First-principles data

With RPBE against the same mixture, we obtain for Li2CdCl4 (P21/m) (compare: mixture) a RPBE reaction energy for formation from the competing phases of 13 meV per atom.
With DFT (PBE), we obtain for tetragonal Co2NiPtN (P4/mmm, tetragonal) a volume of 11 Å³/atom.
Calculations on rhombohedral Y4Ag4O9 (R3m, rhombohedral) with r²SCAN, from the elastic constants yield a compressional wave speed in the polycrystal of 5.04 km/s, a polycrystalline shear wave velocity v_s of 2.45 km/s and a Debye temperature θ_D calculated from elastic constants of 319 K.
With r2SCAN meta-GGA, we obtain for orthorhombic Cs2SrBrCl3 (Pnma, orthorhombic) a net magnetization of 0.0 Bohr magnetons per atom.
With r2SCAN meta-GGA, we obtain for orthorhombic Na4Ag6Hg2S7 (Fmm2, orthorhombic) a formation energy of -0.5 eV per atom.
With r²SCAN+rVV10, we obtain for cubic SrPb3Se4 (Pm-3m, cubic) a formation energy of -1.1 eV per atom.
With r2SCAN meta-GGA, we obtain for RbLu2F7 (P63/m) a formation energy of -4.1 eV per atom.
Calculations on L21-Ni2TiAl with DFT (PBE) yield a formation energy of -0.6 eV per atom.
With DFT (PBE), we obtain for cubic UMo7 (Im-3m, cubic) a net magnetization of 0.0 Bohr magnetons per atom.
Calculations on monoclinic Cs2PdF4 (C2/m, monoclinic) with r²SCAN+rVV10 yield a mass per unit volume of 4.87 g/cm^3, an E_hull (compound itself excluded from the hull) of 2 meV per atom and a cohesive energy of the solid of 3.77 eV per atom.
With HSE06 hybrid DFT, we obtain for B2AsP (I-42d) a theoretical minimum vertical gap between the valence and conduction bands of 2.05 eV.
Calculations on HfF4 (I4/mmm) with r2SCAN meta-GGA yield a net magnetization of 0.0 Bohr magnetons per atom.
Experimentally, SrIn2O4 (Pnma) has a volume of 13.10 Å³/atom (diffraction). Calculations on SrIn2O4 (Fd-3m) with DFT (PBE) yield a volume of 16 Å³/atom.
With r2SCAN meta-GGA, we obtain for rhombohedral CaTcO3 (R-3c, rhombohedral) a net magnetization of 0.0 Bohr magnetons per atom.
With r²SCAN+rVV10, we obtain for ZnBeF4 (I41/a) a net magnetization of 0.0 Bohr magnetons per atom.
With r2SCAN meta-GGA, we obtain for orthorhombic UBN (Cmcm, orthorhombic) (spin-unpolarized) a bulk modulus K of 244 GPa.